formula & symmetry & case & theory & remark & theoretical smallest valence-to-conduction band gap at the same k-point [eV] & experiment \\
\hline
NbCoP & Pnma & (010) facet, 7.1 Å thin film & HISS & doubtful: the gap is so narrow that the bands may be crossed or inverted & 0.136 & - \\
MgZn$_2$O$_3$ & P$\bar{3}$m1 & (10$\bar{1}$0) facet, 5.2 Å thin film & HSE12s & - & 1.567 & MgZn2O3 (alloy, P63mc): band gap 3.99 eV (film, optical transmission) \\
HgTl$_2$SnI$_4$ & C2/m & (010) facet, 7.0 Å thin film & HSE06 hybrid DFT & - & 2.186 & - \\
ScAlCl$_6$ & R3 & two-dimensional crystal, number of layers: 2 & DFT-LDA & - & 3.647 & - \\